Calculated properties

[PET-MAD-S 1.6+D3(BJ) (machine-learned potential)] GaTe (R3m, No. 160) (remark: without LO-TO splitting): highest phonon wavenumber at q = 0 (without LO–TO splitting) = 292 cm^-1 [lab value: GaTe (C2/m): highest zone-centre phonon = 284 cm⁻¹ (Raman scattering)]
[PBEsol] Li3InGa2S6, sheet: thickness between the outermost atoms = 2.700 Å, unit-cell edge length a = 5.596 Å, b lattice parameter = 16.80 Å, mean distance between the indium site and the 4 closest atoms = 2.509 Å
[PBE] cubic CsPbBr3 (Pm-3m, No. 221), -1.6% [111] uniaxial strain: V/N = 43 Å³ per atom [lab value: unstrained CsPbBr3 (Pm-3m): volume = 40.45 Å³/atom (diffraction)]
[MACE-MPA-0 (machine-learned potential)] NbCoAl2 (I-4m2, No. 119) (remark: without LO-TO splitting): highest phonon wavenumber at q = 0 (without LO–TO splitting) = 354 cm^-1
[PBEsol] Cd3S2Se (P3m1, No. 156), pressure: 3 GPa: calculated E_g^dir = 0.705 eV
[MACE-MPA-0 (machine-learned potential)] In2PSb (P-4m2, No. 115) (remark: without LO-TO splitting): highest phonon wavenumber at q = 0 (without LO–TO splitting) = 272 cm^-1
[r2SCAN] CoPdGe2 (P21, No. 4): density of states N(E) averaged over approximately E_F ± 0.2 eV = 0.471 states/eV per atom
[MACE-MPA-0 (machine-learned potential)] WCoSi2 (P4/mmm, No. 123): lowest ω_opt(Γ) (< 0 if imaginary) = 88.89 cm^-1
[PBE0@PBE] SnPtSe4, sheet, +2.4% uniaxial strain in its plane, at right angles to a shortest lattice vector, other dimensions held: calculated E_g^dir = 2.396 eV
[PBE] Sc5AlN6 (C2/m, No. 12), +1% [100] uniaxial strain: unit-cell edge length a = 10.04 Å, b lattice parameter = 4.470 Å, cell length c = 6.294 Å, D_calc = 4.167 g/cm³, average nearest-neighbor distance ⟨d_NN⟩ = 2.193 Å, min. Sc–1NN distance = 2.203 Å
[PET-OMAD-S (machine-learned potential)] SiSBr2 (C2/m, No. 12) (remark: doubtful: it includes the strain energy of another functional's geometry): ΔE_f = -0.2 eV/atom
[PBEsol] MnFeGe (P63/mmc): V/N = 12 Å³ per atom
[PET-OMat-S (machine-learned potential)] SnC (P63mc), +3% uniaxial strain along [1-100], other dimensions held: strain energy per atom = 10.99 meV atom⁻¹, σ (uniaxial, tension positive) = 7.018 GPa
[PBEsol+U] Pb3Hg3Sb2WO14 (P321, No. 150): harmonic average of the effective mass of holes over crystal directions = 1.564 m_0
[rev-vdW-DF2] SbTe4 (P4/mcc, No. 124), (001) biaxial strain, ε = +2.4%: calculated bandgap energy = 0.0 eV
[SevenNet-l3i5 (machine-learned potential)] ScAlO3 (R3c, No. 161): bulk modulus B = 185 GPa [lab value: ScAlO3 (GdFeO3-type perovskite, Pnma): bulk modulus = 218 GPa (isothermal, from high-pressure compression)]
[PBE+D3(BJ)] Bi3Se4 (R-3m, No. 166), +0.8% [1-100] uniaxial strain: calculated bandgap energy = 0.0 eV
[PBEsol+D3(BJ)] Bi2Te3, sheet: ionisation energy = 5.3 eV
[PBE] CsMoIn2F6 (Fm-3m, No. 225): ΔE_f = -2.0 eV/atom
[GLLB-SC] MgZnO2 (P3m1, No. 156): electron effective mass m* = 0.33 m_0
[PBEsol] Mo2NbCN2 (Pm, No. 6): V/N = 11 Å³ per atom
[r2SCAN] Ba4Zr3SnO12 (P4/mmm, No. 123), (001) biaxial strain, ε = -2%: harmonic average of the effective mass of holes over crystal directions = 1.642 m_0, strain energy per atom = 13.59 meV atom⁻¹, avg. in-plane stress (+ = tension) = -7.739 GPa
[PET-MAD-S 1.6 (machine-learned potential)] L10 NiZn (P4/mmm, No. 123), +3% biaxial strain parallel to (001), zero out-of-plane strain: strain energy per atom = 18.44 meV atom⁻¹, avg. in-plane stress (+ = tension) = 7.947 GPa
[PBE] SnGeF8, 2D slab, at the lattice parameters of TiSnF8: ionisation energy = 10.6 eV